Simulation summary

Q: What does rev-vdW-DF2 give for trigonal AlSi₇P₂ (space group P-3m1, No. 164)?
A: The volume is 20.5 Å³/atom.

Q: What does r²SCAN+rVV10 give for tetragonal CdTe (cadmium telluride) (space group P4₂/mnm, No. 136)?
A: The volume is 36.4 Å³/atom.
Experiment gives CdTe (F-43m) a volume of 34.01 Å³/atom (diffraction).

Task: estimate the r²SCAN+rVV10 result for orthorhombic GeBrCl₂ (space group Pnma, No. 62) (non-spin-polarized).
Answer: calculated band gap 0.00 eV

Q: What does r²SCAN+rVV10 give for orthorhombic YTh₂As₂Se (space group Immm, No. 71)?
A: The shear modulus is 47 GPa and the Young's modulus is 122 GPa.

Q: What does r²SCAN, initial state alone give for orthorhombic Y₉Sn₄Se₁₀ (space group Cmmm, No. 65) (element: Sn)?
A: The mean initial-state estimate of the Sn 3d5/2 binding energy is 484.41 eV and the range of the initial-state estimates of Sn 3d5/2 over the sites is 0.00 eV.

Q: What does r2SCAN meta-GGA give for ZnSiTeO6 (space group P42nm)?
A: The volume is 9.8 Å³/atom.

Task: estimate the a learned potential, on a structure that the potential relaxed and DFT didn't result for cubic Zr₇Al (space group Pm-3, No. 200).
Answer: volume by a learned potential, on a structure that it relaxed and DFT didn't 21.90 Å³ per atom, formation energy by a learned potential, on a structure that it relaxed and DFT didn't -0.047 eV per atom and energy above rivals by a learned potential, on a structure that it relaxed and DFT didn't 101 meV per atom

Task: estimate the Boltzmann equation in r²SCAN result for Ga3AlN4 (space group Cm).
Answer: share of the lattice thermal conductivity that is tunnelling between modes at 300 K by the Boltzmann equation in r2SCAN 0.07 %, ratio of the best direction's lattice thermal conductivity to the worst's at 300 K by the Boltzmann equation in r2SCAN 1.31, lattice thermal conductivity in r2SCAN at 300 K in the worst direction 121 W/(m K), mean width of the phonons, as a share of their frequency, at 300 K by the Boltzmann equation in r2SCAN 0.30 % and mean lattice thermal conductivity at 300 K by the Boltzmann equation in r2SCAN 139.73 W/(m K)

Q: What does r²SCAN+U+rVV10 give for monoclinic VWO₄ (space group Pc, No. 7)?
A: The volume is 10.8 Å³/atom.

Q: What does HSE06 hybrid DFT give for monoclinic MoO₃ (molybdenum trioxide) (space group P2/c, No. 13) (wavelength: 193)?
A: The refractive index at 193 nm on HSE06's bands is 1.80 and the birefringence at 193 nm on HSE06's bands is 0.886.

Task: estimate the r²SCAN+rVV10 result for orthorhombic K₂MgTe₂ (space group Cmc2₁, No. 36).
Answer: lowest optical vibration at Γ 48 cm⁻¹, highest vibration at Γ, with the longitudinal shift 257 cm⁻¹ and mean frequency of the polar vibrations 131 cm⁻¹

Q: What does r2SCAN meta-GGA give for the tetragonal CaIn₄Sn₄(411) surface (space group I4/mmm, No. 139)?
A: The surface energy is 0.34 J/m2.

Task: estimate the Boltzmann equation in r²SCAN+rVV10 result for HgZnSnTe4 (space group I-4) (temperature: 300).
Answer: mean lattice thermal conductivity at 300 K by the Boltzmann equation in r2SCAN 1.45 W/(m K), lattice thermal conductivity in its worst direction at 300 K by the Boltzmann equation in r2SCAN 1.44 W/(m K), ratio of the best direction's lattice thermal conductivity to the worst's at 300 K by the Boltzmann equation in r2SCAN 1.01, mean width of the phonons, as a share of their frequency, at 300 K by the Boltzmann equation in r2SCAN 1.69 % and share of the lattice thermal conductivity that is tunnelling between modes at 300 K by the Boltzmann equation in r2SCAN 2.94 %

Task: estimate the r²SCAN+rVV10 result for monoclinic TlAl₂As₃ (space group Cc, No. 9).
Answer: volume 24.8 Å³/atom

Q: What does r2SCAN meta-GGA give for trigonal Ta₂V₄O₉ (space group P-3c1, No. 165) (temperature: 300)?
A: The share of the heat-carrying phonons' scattering that is by four-phonon collisions at 300 K by the Boltzmann equation in r2SCAN is 2.6 % and the free path beyond which half of the heat is carried at 300 K by the Boltzmann equation in r2SCAN is 102.4 nm.

Q: What does DFT (PBEsol) give for rhombohedral Ni₄GeTe₂ (space group R-3m, No. 166)?
A: The shear modulus is 35 GPa and the Young's modulus is 91 GPa.

Q: What does r2SCAN meta-GGA give for the hexagonal Mo₂GeAs(10-11) surface (space group P-6m2, No. 187)?
A: The surface energy is 1.97 J/m2.

Q: What does r²SCAN+rVV10 give for SbS2 (space group Fd-3m)?
A: The formation energy is -0.15 eV/atom.

Q: What does r²SCAN with spin-orbit coupling give for tetragonal Cd₃SeS₂ (space group I4/mmm, No. 139)?
A: The inversion energy by r2SCAN (negative if inverted) is 1.43 eV.

Task: estimate the HSEsol result for monoclinic barium bismuthate (space group C2/m, No. 12).
Answer: formation energy -1.87 eV/atom

Q: What does r²SCAN+rVV10 give for tetragonal AgCuCdAlSe₄ (space group I-4, No. 82)?
A: The formation energy is -0.54 eV/atom.

Task: estimate the HSE06 hybrid DFT result for orthorhombic Pb₃Ce₄Zr₃O₂₀ (space group Pmm2, No. 25).
Answer: calculated least direct gap 2.57 eV, density 7.78 g/cm³ and energy above competing phases 94 meV/atom

Task: estimate the a fit to the RPA's screening (on r²SCAN's bands) result for rhombohedral Ba₃Y₄O₉ (space group R3, No. 146).
Answer: inverse range of the screening 1.37 Å⁻¹

Q: What does r2SCAN meta-GGA give for trigonal CaMgScN₂ (space group P3m1, No. 156) (spin-orbit: if heavy)?
A: The resistivity at 300 K of a square wire 8 nm wide in r2SCAN, with any correction for spin-orbit coupling is 37.1 μΩ cm.